Computed values

At the rev-vdW-DF2 level, C2HgN2Se2 (Cmce) shows a ΔE_f of 0.6 eV per atom.
At the r2SCAN level, B2 CdLa shows a volume of 30 A^3/atom. As measured, it has a volume of 29.89 Å³/atom (diffraction).
According to PBEsol, CrB-type manganese monoboride ((001)-plane biaxial strain: +3%) has a density of states within about 0.2 eV of the Fermi energy of 0.584 states/eV per atom, a mean Fermi velocity ⟨v_F⟩ of 2.805 10⁵ m/s, a spin polarisation of the electronic states near the Fermi level of 19.10 %, a largest single-site spin moment (m_max) of 1.700 μB, a total energy per atom referenced to zero strain of 22.75 meV per atom and a mean in-plane normal stress in the tension-positive convention of 14.63 GPa.
At the rVV10 level, h-ditungsten trinitride (at 4.5 GPa) shows a volume of 11 A^3/atom.
At the HSEsol level, lanthanum ferrite (R-3c, rhombohedral) (↑↑↓↓ spin order) shows a largest single-site spin moment (m_max) of 3.909 μB. In experiments on LaFeO3 (Pnma), the ordered moment is 3.77 μB (powder, for Fe, time-of-flight neutron diffraction).
At the HSE06 level, Ca5Cd (C2/m, monoclinic) (remark: doubtful: it relaxed to a cell whose proportions differ from the given one's by over 8%) shows a volume of 39 A^3/atom.
At the HSE06 level, copper indium diselenide (R-3m, rhombohedral) shows a volume of 20 A^3/atom. Experiment gives CuInSe2 (I-42d) a volume of 24.29 Å³/atom (diffraction).
According to r2SCAN, UNi4Al (F-43m, cubic) has a ΔE_f of -0.3 eV per atom.
According to r2SCAN, VW2Se4Te2 (P3m1, trigonal) has a density of states within about 0.2 eV of the Fermi energy of 0.073 states/eV per atom, a spin polarisation of the electronic states near the Fermi level of -85.71 % and a largest single-site spin moment (m_max) of 1.104 μB.
According to GLLB-SC, Ca4Cd2As2BiSb (Cm, monoclinic) has an electron effective mass m* of 0.12 m_e.
According to mBJ, AgNa2AsS4 (Pmn21) has a calculated direct band gap of 2.630 eV.
According to r2SCAN, D019 Fe3Ga has a calculated energy band gap of 0.0 eV.
At the PBEsol level, CsKNa2Mg4Bi4 (I4mm, tetragonal) shows a ΔE_f of -0.4 eV per atom.
At the EAM (force field) level, Ta4Pd (I4/m, tetragonal) shows a minimum optical phonon frequency ω_min at the Γ point (imaginary modes negative) of 96.82 cm^-1.
According to PBEsol, Y4Co2InGa3 (Cm, monoclinic) has a density of states within about 0.2 eV of the Fermi energy of 0.750 states/eV per atom.
At the r2SCAN level, Na2NbVS4 (P-6m2, hexagonal) shows a ΔE_f of -1.3 eV per atom.
According to PBEsol, Li2PdS2 (Cmc21, orthorhombic) has a ρ of 3.880 g/cc, a mean nearest-neighbour distance of 2.415 Å, a unit-cell edge length a of 3.482 Å, a b of 8.921 Å, a lattice constant c of 10.16 Å and a mean first-shell distance at the Li site of 2.732 Å.
At the HSE06 level, NpCuSbO (P4/nmm, tetragonal) (sheared by +5.4% between the [110] and [001] axes) shows a largest single-site spin moment (m_max) of 3.380 μB.
According to PET-OMat-S (machine-learned potential), V4Co5Bi5 (I-4, tetragonal) has a G_H of 45.80 GPa, a VRH Young's modulus of 118.5 GPa, an elastic constant C11 of 158.4 GPa, an elastic constant C12 of 67.46 GPa, an elastic constant C13 of 59.16 GPa and an elastic constant C33 of 175.5 GPa.
At the PBEsol level, KCO2H (Cmcm, orthorhombic) ((100)-plane biaxial strain: +2%) shows a calculated energy band gap of 4.1 eV.
According to r2SCAN, CrPt2 (Cmcm, orthorhombic) has a ΔE_f of -0.3 eV per atom.
At the r²SCAN+D3(BJ) level, Ti2HfS4Se2 (Cm, monoclinic) shows a unit-cell edge length a of 18.31 Å, a b of 3.528 Å, a lattice constant c of 5.879 Å, a ρ of 4.901 g/cc, a mean nearest-neighbour distance of 2.464 Å and a conventional unit-cell parameter β of 90.10 °.
At the HSE06 level, Pb5SnS5Se (Pm, monoclinic) ([100] axis strained uniaxially by +1%) shows a calculated energy band gap of 0.7 eV.
At the SCAN+rVV10 level, sodium niobate (P4mm, tetragonal) shows a ΔE_f of -2.8 eV per atom. In experiments on NaNbO3 (rhombic, Pbcm), the formation enthalpy is -1325 kJ/mol, or -2.747 eV/atom (298 K).
According to PET-MAD-S 1.6+D3(BJ) (machine-learned potential), NaMg2InSe4 (Ama2) has a S-wave velocity of the polycrystalline material of 1.806 km/s and a Debye temperature derived from elastic moduli of 200.1 K.
According to SevenNet-0+D3(BJ) (machine-learned potential), SrCaAg2O4 (P-1, triclinic) has a volume of 14 A^3/atom.
According to MACE-MPA-0 (machine-learned potential), Ba7FeBi2O2 (I4/mmm, tetragonal) has a volume of 37 A^3/atom.
At the HSE12s level, CN (Pnnm) shows a volume of 6 A^3/atom.
At the PET-OMAD-S (machine-learned potential) level, Ba2MgWO6 (P4/mmm) (P4/mmm order with 33% unlike pairs) shows a volume of 13 A^3/atom. In experiments on Ba2MgWO6 (Fm-3m), the volume is 13.32 Å³/atom (diffraction).
According to PET-OMat-S (machine-learned potential), FePt4Co4 (I4/mmm, tetragonal) has a K_0 of 124 GPa.
According to PBEsol, Co21NiPt2 (Immm, orthorhombic) has a unit-cell edge length a of 4.979 Å, a b of 7.023 Å, a lattice constant c of 14.94 Å, a ρ of 10.72 g/cc, a mean nearest-neighbour distance of 2.458 Å and a smallest first-neighbour distance of nickel of 2.432 Å.
At the r2SCAN level, Ir2NiCuAl6 (Amm2, orthorhombic) shows a longest Ni–neighbour distance in the first coordination sphere of 3.117 Å.